DFT results

r2SCAN meta-GGA run on ordered MoSi0.5Ge0.5 [Pmmm] finished: average volume per atom = 15 Å³ per atom
PET-OMat-S (machine-learned potential) run on ordered HgSe0.2Te0.8 [Imm2] finished: average volume per atom = 36 Å³ per atom
DFT (PBEsol) run on PbCd3Zn2Se6 [Cm] finished: average volume per atom = 26 Å³ per atom
PET-MAD-S 1.6 (machine-learned potential) run on In2Ga2N3As [P3m1] finished: average volume per atom = 16 Å³ per atom
HSE06 hybrid DFT run on ordered Sn0.25Ge0.125Si0.625 [P3m1] finished: average volume per atom = 24 Å³ per atom
SevenNet-0 (machine-learned potential) run on ZrPdNiSi2 [I-4m2] finished: average volume per atom = 15 Å³ per atom
vdW-DF-cx run on Fe2Bi2O7 [C2/m] finished: average volume per atom = 15 Å³ per atom
PET-OMat-S (machine-learned potential) run on ordered HgGe0.5Si0.5As2 [I-4], uniaxial [001] strain of +2% finished: average volume per atom = 26 Å³ per atom
DFT (PBEsol) run on Na2CuPS4 [I-4] finished: average volume per atom = 20 Å³ per atom
PET-OMAD-S (machine-learned potential) run on ScRhCuZn [F-43m] finished: average volume per atom = 14 Å³ per atom
r2SCAN+SOC run on ordered Ta0.5Nb0.5PtZn4 [C2/m] finished: average volume per atom = 15 Å³ per atom
PET-OMAD-S (machine-learned potential) run on Cs3KCu3Ag [Pmm2] finished: average volume per atom = 36 Å³ per atom
DFT (PBEsol) run on ceria (CeO2) [Fm-3m] finished: average volume per atom = 13 Å³ per atom [lab value: volume 13.19 Å³/atom (295 K, diffraction)]
HSE06+D3(BJ) run on Hg2SbI2 [P-1] finished: average volume per atom = 34 Å³ per atom
EAM (force field) run on Ta5W [Cmmm] finished: average volume per atom = 18 Å³ per atom
r2SCAN meta-GGA run on PdAuCuIn [P-1] finished: average volume per atom = 16 Å³ per atom